Computed values

r2SCAN meta-GGA predicts that CuInSb2S5 (space group Cmc21) has a mean atoms-in-molecules (AIM) charge on Cu of 0.55 e, a mean atoms-in-molecules (AIM) charge on In of 1.36 e, a mean atoms-in-molecules (AIM) charge on Sb of 1.25 e and a mean atoms-in-molecules (AIM) charge on S of -0.88 e.
r2SCAN meta-GGA gives NaCmMo2O8 (space group I-4) a per-atom curium 6d orbital population (occupied states) of 1.1, an occupied Cm 6d band center relative to the VBM of -3.44 eV, a per-atom curium 5f orbital population (occupied states) of 7.1, an occupied Cm 5f band center relative to the VBM of -0.56 eV, a n(Mo 4d) per atom summed over filled states of 3.4 and an occupied Mo 4d band center relative to the valence band maximum of -4.26 eV.
HSE06 hybrid DFT gives Bi2Te3 (space group C2/m, monoclinic) a theoretical minimum direct band gap of 0.67 eV, a theoretical band gap with SOC of 0.15 eV and a theoretical min. direct gap (incl. SOC) of 0.20 eV. Measurements on Bi2Te3 (R-3m) find a smallest direct gap of 0.18 eV. Measurements on Bi2Te3 (rhombohedral tetradymite, R-3m) find a band gap of 0.15 eV (spectroscopy).
r2SCAN meta-GGA gives SrMnS2 (space group Cmcm, orthorhombic) a Néel transition temperature of 242 K, a T_MF of 585 K, a Weiss temperature of -605 K, an energy span of the magnon dispersion of 68 meV, a maximum spin wave speed c_max of 27 km/s and a magnon velocity (minimum) of 1.6 km/s.